First-principles data

Q: What does r2SCAN give for a vanadium substitutional on silicon in orthorhombic MgSiN2 in Pna2_1, #33 (on 1 of 8 sublattice sites)?
A: The cell parameter a is 5.336 Å, the unit cell dimension b is 6.458 Å, the unit-cell parameter c is 5.009 Å, the average distance from the dopant site to its 4 nearest neighbors is 1.868 Å and the volumetric strain based on volume per atom is 1.769 %.

Q: What does PBEsol give for a zinc substitutional on cobalt (next to 4 Al and 4 Hf) in HfCo3Al2 in P-3m1, #164 (on 1 of 18 sublattice sites)?
A: The cell parameter a is 4.155 Å, the unit-cell parameter c is 10.24 Å, the average distance from the dopant site to its 8 nearest neighbors is 2.612 Å and the volumetric strain based on volume per atom is 1.059 %.

Task: estimate the r2SCAN result for C54-TiSi2.
Answer: cell parameter a 4.779 Å, unit cell dimension b 8.226 Å and unit-cell parameter c 8.523 Å
Measurements on TiSi2 (Fddd) find a = 4.8, b = 8.27, c = 8.55 Å (quoted from Rosenkranz and Frommeyer, on the paper's own axes).

Task: estimate the r2SCAN result for FeNi2W in P4/mmm, #123.
Answer: cell parameter a 3.499 Å and unit-cell parameter c 3.758 Å

Q: What does r2SCAN give for LiBa3Ta2O9 in P-3m1, #164?
A: The cell parameter a is 5.806 Å and the unit-cell parameter c is 7.199 Å.

Q: What does r2SCAN+D3(BJ) give for an iodine substitutional on selenium (site 2 of 4) in ordered In0.25Ga0.75Se in Pmm2, #25 (on 1 of 16 sublattice sites)?
A: The cell parameter a is 3.848 Å, the unit cell dimension b is 16.42 Å, the unit-cell parameter c is 6.662 Å, the average distance from the dopant site to its 3 nearest neighbors is 2.903 Å and the volumetric strain based on volume per atom is 1.646 %.

Task: estimate the r2SCAN result for Pb4CdSe2Te3 in Cm.
Answer: cell parameter a 14.79 Å, unit cell dimension b 4.452 Å, unit-cell parameter c 10.92 Å, mass per unit volume 7.859 g/cc, mean NN distance 3.059 Å and angle β between the conventional lattice vectors a and c 119.4 °

Q: What does r2SCAN give for a mercury substitutional on silver in Rb3KAg2P2 in Pm, #6 (on 1 of 8 sublattice sites)?
A: The cell parameter a is 6.381 Å, the unit cell dimension b is 6.076 Å, the unit-cell parameter c is 6.562 Å and the volumetric strain based on volume per atom is 0.862 %.